Q: What does DFT (PBEsol) give for an ordered PbSe₀.₇₅Te₀.₂₅(1 0 0) slab [C2/m, No. 12] (7.1 Å thin film)?
A: The surface formation energy is 0.6 J/m^2.

Q: What does revTPSS give for a La dopant on a Mg site in MgZn₂O₃ [I-4m2, No. 119] (sublattice concentration 1/5)?
A: The calculated largest gap near E_F is 1.388 eV and the calculated energy of the lowest unoccupied state relative to the highest occupied state is 0.000 eV.
When MgZn2O3 (alloy, P63mc) is measured, the band gap is 3.99 eV (film, optical transmission).

Q: What does DFT (r2SCAN) give for a C dopant on a N site (next to 3 Al and 3 Sc) in YScAlN₃ [P3m1, No. 156] (sublattice concentration 1/12) (remark: doubtful: it includes the strain energy of another functional's geometry)?
A: The energy of substitution is 3.8 eV.

Task: estimate the DFT (PBEsol) result for FeNiB₂ [Amm2, No. 38].
Answer: D(E) averaged from about 0.2 eV below to about 0.2 eV above E_F 0.456 states/eV per atom, average v_F 3.009 10⁵ m/s, spin polarisation near the Fermi level 5.86 % and maximum spin magnetic moment on a single atom 0.946 Bohr magnetons

Task: estimate the DFT (PBE) result for a SnSi₂CGe₂(0 1 0) slab [Imm2, No. 44] (3.9 Å thin film) (remark: doubtful: the k-mesh, or the interpolation on it, may be too coarse).
Answer: D(E) averaged from about 0.2 eV below to about 0.2 eV above E_F 0.400 states/eV per atom

Q: What does DFT (r2SCAN) give for a B1 zirconium(III) nitride(0 0 1) slab (6.8 Å thin film)?
A: The average nearest-neighbor distance is 2.229 Å, the vertical distance between the film's topmost and bottommost nuclei is 4.739 Å and the shortest interatomic distance is 2.159 Å.

Task: estimate the DFT (r2SCAN) result for Sr4Pd8As4BiSbP2 [I4mm].
Answer: theoretical density 7.639 g/cm³, average nearest-neighbor distance 2.683 Å, length of lattice vector a 6.249 Å, c-axis length 21.09 Å, mean nearest-neighbour (NN) distance of antimony for a coordination number of 5 2.675 Å and mean nearest-neighbour (NN) distance of bismuth for a coordination number of 5 2.782 Å

Q: What does DFT (PBEsol) give for Ni₃Ag [Pm-3m, No. 221]?
A: The formation energy from the elements is 0.2 eV atom⁻¹.

Task: estimate the optB88-vdW result for an ultrathin sheet of lead monoselenide (PbSe) [Cmcm, No. 63] (1 layer thick).
Answer: conduction band minimum below the vacuum level 3.3 eV
Experiment gives PbSe (Fm-3m) an electron affinity of 4.2 eV.

Task: estimate the DFT (LDA) result for Ba4Se3S5 [P1].
Answer: bulk modulus 43 GPa

Q: What does HSE06@PBE give for the (0 1 0) face of demicheleite-(I) (bismuth thioiodide) [Pnma, No. 62] (4.2 Å thin film)?
A: The ionisation energy is 6.9 eV.
Experimentally, BiSI (Pnma) has an ionisation energy of 6.1 eV (approximate; BiOI contamination observed on sample surface).

Q: What does DFT (PBEsol) give for TiNbRu4Al2 [R-3m]?
A: The lowest q = 0 optical phonon frequency ν_opt (minus sign if imaginary) is 145.0 cm^-1.

Task: estimate the DFT (PBEsol) result for α-elemental tantalum.
Answer: atomic volume 18 Å3/atom
In experiments on it, the volume is 18.01 Å³/atom (diffraction).

Q: What does GLLB-SC give for SnSiO4 [Cmmm]?
A: The calculated largest gap near E_F is 4.069 eV and the calculated energy of the lowest unoccupied state relative to the highest occupied state is 4.069 eV.

Task: estimate the optB86b-vdW result for a (001)-oriented slab of AgCu (t ≈ 9 Å, outermost Ag atoms replaced with In).
Answer: work function φ 4.4 eV

Q: What does DFT (PBEsol) give for a MnPdGe(10-10) slab [P-62m, No. 189] (16.2 Å thin film)?
A: The calculated bandgap is 0.0 eV.

Q: What does HSE06@PBE give for a C dopant on a N site in willemite-II trisilicon tetranitride (sublattice concentration 1/16)?
A: The calculated largest gap near E_F is 2.413 eV, the calculated energy of the lowest unoccupied state relative to the highest occupied state is 2.288 eV, the total spin moment m_s of the cell is 1 Bohr magnetons and the maximum spin magnetic moment on a single atom is 0.223 Bohr magnetons.
Experiment gives undoped Si3N4 (amorphous) a band gap of 5.0 eV (approximate value).

Q: What does DFT (PBE) give for the (100) surface of TiAl4 [C2/m] (10.9 Å film)?
A: The work function φ is 4.4 eV.

Task: estimate the DFT (PBEsol) result for a MnFe₂Ni₃(0 0 1) slab [P2/m, No. 10] (6.1 Å thin film).
Answer: D(E) averaged from about 0.2 eV below to about 0.2 eV above E_F 1.152 states/eV per atom, spin polarisation near the Fermi level -34.42 % and maximum spin magnetic moment on a single atom 2.845 Bohr magnetons

Task: estimate the DFT (PBE) result for Sc₉Al₆CN₁₄ [C2/m, No. 12] (remark: doubtful: the moment doesn't fit the electron count, so bands are partly filled on this k-mesh).
Answer: maximum spin magnetic moment on a single atom 0.322 Bohr magnetons

Task: estimate the DFT (LDA) result for an AlFe₂Si(1 1 0) slab [Fm-3m, No. 225] (3.9 Å thin film) (remark: doubtful).
Answer: D(E) averaged from about 0.2 eV below to about 0.2 eV above E_F 2.181 states/eV per atom

Q: What does PW91 give for a neutral Sb vacancy in NbFeSb [F-43m] (24-atom cell, from the pure elements) (remark: doubtful: it includes the strain energy of another functional's geometry)?
A: The formation energy is 5.3 eV.

Q: What does WC give for a C dopant on a N site in B1 hafnium(III) nitride (sublattice concentration 1/16)?
A: The D(E) averaged from about 0.4 eV below to about 0.4 eV above E_F is 0.289 states/eV per atom.

Task: estimate the DFT (PBEsol) result for a FeNiB(1 1 0) slab [Fmmm, No. 69] (5.3 Å thin film).
Answer: surface formation energy 2.8 J/m^2

Task: estimate the DFT (PBEsol) result for Ta₃Hf₂C₅ [Cm, No. 8].
Answer: formation energy from the elements -0.2 eV atom⁻¹

Task: estimate the SCAN result for hafnium(IV) silicate (HfSiO₄) [Pmn2₁, No. 31] (remark: doubtful: it includes the strain energy of another functional's geometry).
Answer: formation energy from the elements -3.3 eV atom⁻¹
Experiment gives HfSiO4 (I41/amd) a formation enthalpy of -2050 kJ/mol (powder, 298 K, drop solution calorimetry).

Q: What does PBE+D3(BJ) give for VSe2 [P-3m1] (remark: not the ground state)?
A: The length of lattice vector a is 3.296 Å, the c-axis length is 5.990 Å, the theoretical density is 6.156 g/cm³, the average nearest-neighbor distance is 2.470 Å and the mean interlayer spacing ⟨d⟩ is 5.990 Å.
Experimentally, it has a = 3.355, c = 6.108 Å (1T trigonal, powder x-ray diffraction).

Task: estimate the DFT (PBEsol) result for a (001) film of AuSn4 (about 10 Å thick).
Answer: calculated bandgap 0.0 eV

Q: What does DFT (r2SCAN) give for the (001) surface of α-TeO2 [P41212] (9.3 Å film) (remark: doubtful: it includes the strain energy of another functional's geometry)?
A: The surface formation energy is 0.5 J/m^2.

Task: estimate the DFT (LDA) result for a neutral C vacancy in PbGeCSi [R3m] (28-atom cell, from the pure elements) (remark: doubtful: it includes the strain energy of another functional's geometry).
Answer: formation energy -1.2 eV

Q: What does DFT (PBE) give for an ordered Mg₀.₅Zn₀.₅O(10-10) slab [R-3m, No. 166] (4.4 Å thin film)?
A: The surface formation energy is 1.7 J/m^2.

Task: estimate the DFT (r2SCAN) result for a Ti₂NbN₃(0 0 1) slab [I4/mmm, No. 139] (19.2 Å thin film).
Answer: average nearest-neighbor distance 2.101 Å, vertical distance between the film's topmost and bottommost nuclei 17.37 Å and shortest interatomic distance 2.045 Å